{"compound": "C₂₀H₂₀MnN₂O₈", "space_group": "No. 2", "method": "r2SCAN+rVV10", "shortest H–O distance [Å]": 0.98, "shortest H–C distance [Å]": 1.08, "shortest C–O distance [Å]": 1.24, "shortest N–C distance [Å]": 1.34, "nearest-neighbour spacing d(C–C) [Å]": 1.38, "shortest Mn–O distance [Å]": 2.16}
{"compound": "Sr₂Co₂O₅", "space_group": "No. 8", "expt.": "SrCoO2.5 (Ima2): ordered moment 3.12 μB (for Co, give or take 0.13, the larger of two, on the octahedral site, at 10 K, by neutron diffraction, on a powder)", "method": "DFT-HSE06", "size of the largest magnetic moment inside any cobalt atomic sphere [μB]": 2.79, "size of the largest magnetic moment inside any oxygen atomic sphere [μB]": 0.28}
{"compound": "Sc3Zn9Ga2", "space_group": "Immm", "method": "DFT-r2SCAN", "electric field gradient (EFG) Vzz at gallium nuclei [×10²¹ V/m²]": -5.24, "(Vxx − Vyy)/Vzz at the Ga site": 0.21, "absolute value of the nuclear quadrupole coupling constant of gallium [MHz]": 21.7, "Ga NQR frequency ν_NQR (highest line) [MHz]": 10.9}
{"compound": "Co5Ge3", "space_group": "Cmcm", "method": "DFT-r2SCAN", "V/N [Å3/atom]": 12.3}
{"compound": "CrCo₅Ir₆", "space_group": "No. 71", "method": "r2SCAN + SOC", "μ_orb of Cr (spins ∥ b) [μB]": 0.022, "local orbital moment on Cr for spin quantisation along the c axis [μB]": 0.057}
{"compound": "LaIrPdSb₂", "space_group": "No. 129", "method": "DFT-r2SCAN", "real part ε1 of the complex permittivity for 633 nm light": 2.9, "optical dielectric constant (imaginary part, 633 nm)": 11}
{"compound": "FePd₂Pt", "space_group": "No. 123", "method": "DFT-r2SCAN", "G-modulus [GPa]": 74.5, "elastic modulus (E) [GPa]": 200, "Poisson's ratio σ": 0.34, "density ρ [g/cm³]": 13.3, "bulk modulus [GPa]": 206, "AU": 0.77}
{"compound": "KIr₂F₁₁", "space_group": "No. 140", "method": "DFT-r2SCAN", "V/N [Å3/atom]": 17.1}
{"compound": "LaIr₂Zn₂", "space_group": "No. 123", "method": "DFT-r2SCAN", "intensity reflection coefficient at 450 nm [%]": 50, "intensity reflection coefficient at 550 nm [%]": 61, "intensity reflection coefficient at 633 nm [%]": 64, "intensity reflection coefficient at 650 nm [%]": 64}
{"compound": "Ag2MgAlTe4", "space_group": "I-4", "method": "r2SCAN+rVV10", "imaginary part of the interband dielectric function at 0.5 eV": 12, "imaginary part of the interband dielectric function at 0.75 eV": 7.8, "imaginary part of the interband dielectric function at 1 eV": 3.9, "imaginary part of the interband dielectric function at 1.25 eV": 2.7, "imaginary part of the interband dielectric function at 1.5 eV": 1.1, "imaginary part of the interband dielectric function at 2 eV": 0.98}
{"compound": "RbMg₂TlBi₂", "space_group": "No. 99", "method": "DFT-HSE06", "computed VBM–CBM gap [eV]": 0.67}
{"compound": "Fe₃Al₂Si₄", "space_group": "No. 63", "method": "DFT-r2SCAN", "E_f [eV per atom]": -0.25}
{"compound": "Zr₂CrCo₃", "space_group": "No. 166", "method": "DFT-r2SCAN", "elastic stiffness C11 [GPa]": 252, "elastic stiffness C12 [GPa]": 119, "elastic stiffness C13 [GPa]": 89.4, "elastic stiffness C33 [GPa]": 194, "elastic stiffness C44 [GPa]": 45.1, "elastic stiffness C14 [GPa]": 24.7}
{"compound": "C₃₀H₂₂Cl₂N₂O₄Pt", "space_group": "No. 2", "method": "r2SCAN+rVV10", "electron effective mass along an axis tilted 14 degrees from [1−10] [m0]": 3.6, "electron effective mass along an axis tilted 16 degrees from [01−1] [m0]": 4.5, "electron effective mass along an axis tilted 16 degrees from [111] [m0]": 20}
{"compound": "Fe₂Pd₈Au", "space_group": "No. 12", "method": "DFT-r2SCAN", "per-atom electron population of the occupied Fe(3d) states": 6.3, "centroid of the occupied Fe 3d PDOS (EF = 0) [eV]": -4.03, "per-atom electron population of the occupied Pd(4d) states": 9.3, "centroid of the occupied Pd 4d PDOS (EF = 0) [eV]": -2.76, "per-atom electron population of the occupied Au(5d) states": 9.7, "centroid of the occupied Au 5d PDOS (EF = 0) [eV]": -4.21}
{"compound": "YPt₂Zn₂", "space_group": "No. 11", "method": "DFT-r2SCAN", "unscreened Drude plasma frequency ħω_p [eV]": 4.40, "lowest unscreened intraband plasma energy over electric-field directions [eV]": 3.21, "energy of the lowest-lying plasmon [eV]": 12.15, "localized surface plasmon resonance quality factor −ε1/ε2 at 633 nm": 0.32, "fraction of incident sunlight absorbed by an opaque specimen [%]": 39, "T_lum (film thickness 10 nm) [%]": 35}